Simulation summary

Measurements on H2 Na3 O6 Os1 (P21/m) find a volume of 11.71 Å³/atom (293 K, diffraction). When monoclinic H2 Na3 O6 Os1 (No. 11) is calculated with DFT (r2SCAN), the volume is 11 Å³/atom.
Measurements on LaCoGe (P4/nmm) find a volume of 20.60 Å³/atom (diffraction). We ran DFT (r2SCAN) on LaCoGe (P4/nmm) and found that its volume is 21 Å³/atom.
When Zr3InN (Cmcm) is calculated with r2SCAN+rVV10, the volume is 18 Å³/atom.
When Ba3 O1 Sn1 (Pm-3m) is measured, the volume is 32.34 Å³/atom (diffraction). We ran hybrid DFT (HSE06) on orthorhombic Ba3 O1 Sn1 (No. 74) and found that its volume is 33 Å³/atom.
We ran DFT (r2SCAN) on tetragonal Ba3 N1 Sn1 (No. 123) and found that its volume is 34 Å³/atom.
When BaSrZrSnO6 (P4/nmm) is calculated with r2SCAN+rVV10, the volume is 14 Å³/atom.
We ran r2SCAN+rVV10 on rhombohedral O1 P1 Sm1 Zn1 (No. 166) and found that its volume is 17 Å³/atom.
We ran r2SCAN+rVV10 on hexagonal Fe3 Ru1 Sc2 (No. 194) and found that its volume is 15 Å³/atom.